Measurements on ZrW2O8 (P213) find a = 9.155 Å (diffraction).
Q: What does BLYP give for α-zirconium tungstate?
A: The a-axis lattice constant is 9.360 angstrom.

Q: What does optB86b-vdW give for disodium trititanate (space group P21/m)?
A: The a-axis lattice constant is 8.566 angstrom, the unit-cell edge length b is 3.798 angstrom, the lattice parameter c is 9.138 angstrom and the lattice angle β is 101.80 degrees.

When Mn3Si (Fm-3m) is measured, a = 5.72 Å (cubic AlFe3-type, powder, 300 K, X-ray diffraction).
Task: estimate the r²SCAN result for D03 trimanganese silicide.
Answer: a-axis lattice constant 5.652 angstrom

In the lab, EuF2 (Fm-3m) shows a = 5.85 Å (cubic).
Q: What does HSE06 give for europium difluoride (space group Fm-3m)?
A: The a-axis lattice constant is 5.859 angstrom.

As measured, CeB4 (P4/mbm) has a = 7.203, c = 4.101 Å (diffraction).
Task: estimate the optB88-vdW result for CeB4 (space group P4/mbm).
Answer: a-axis lattice constant 7.187 angstrom and lattice parameter c 4.088 angstrom

Measurements on FeSO4·H2O (C2/c) find a = 7.086, b = 7.55 Å (295 K, synchrotron powder X-ray diffraction, on the paper's own axes).
Q: What does vdW-DF3-opt2 give for szomolnokite (FeSO4·H2O) (space group C2/c)?
A: The a-axis lattice constant is 6.962 angstrom, the unit-cell edge length b is 7.648 angstrom, the lattice parameter c is 7.568 angstrom and the lattice angle β is 116.27 degrees.

In experiments on Pd2TiSn (Fm-3m), a = 6.335 Å (cubic MnCu2Al-type full Heusler, 300 K, powder XRD).
Q: What does HSEsol give for Heusler Pd2TiSn (space group Fm-3m)?
A: The a-axis lattice constant is 6.349 angstrom.

Measurements on LaAu (Pnma) find a = 7.605 Å (single crystal, 295 K, single-crystal X-ray diffraction, on the paper's own axes).
Task: estimate the vdW-DF-cx result for LaAu (space group Pnma).
Answer: a-axis lattice constant 7.469 angstrom, unit-cell edge length b 4.821 angstrom and lattice parameter c 5.899 angstrom

As measured, TiB (Pnma) has a = 6.12, b = 3.06, c = 4.56 Å (diffraction, on the paper's own axes).
Task: estimate the optB86b-vdW result for FeB-type titanium monoboride.
Answer: a-axis lattice constant 6.092 angstrom, unit-cell edge length b 3.045 angstrom and lattice parameter c 4.545 angstrom

Q: What does HSE06+D3 give for CeMoO4Cl (space group Pc) (remark: D3 may have made this false)?
A: The a-axis lattice constant is 9.459 angstrom, the unit-cell edge length b is 5.773 angstrom, the lattice parameter c is 7.847 angstrom and the lattice angle β is 90.02 degrees.

When CePO4 (P21/c) is measured, b = 7.025 Å (powder X-ray diffraction, on the paper's own axes).
Q: What does r²SCAN+rVV10 give for monazite cerium orthophosphate?
A: The a-axis lattice constant is 6.457 angstrom, the unit-cell edge length b is 7.014 angstrom, the lattice parameter c is 8.196 angstrom and the lattice angle β is 126.47 degrees.

When Cs2Cd3Te4 (Ibam) is measured, a = 6.667, b = 13.01, c = 15.39 Å (diffraction, on the paper's own axes).
Q: What does PBE give for Cs2Cd3Te4 (space group Ibam)?
A: The a-axis lattice constant is 6.893 angstrom, the unit-cell edge length b is 13.428 angstrom and the lattice parameter c is 15.811 angstrom.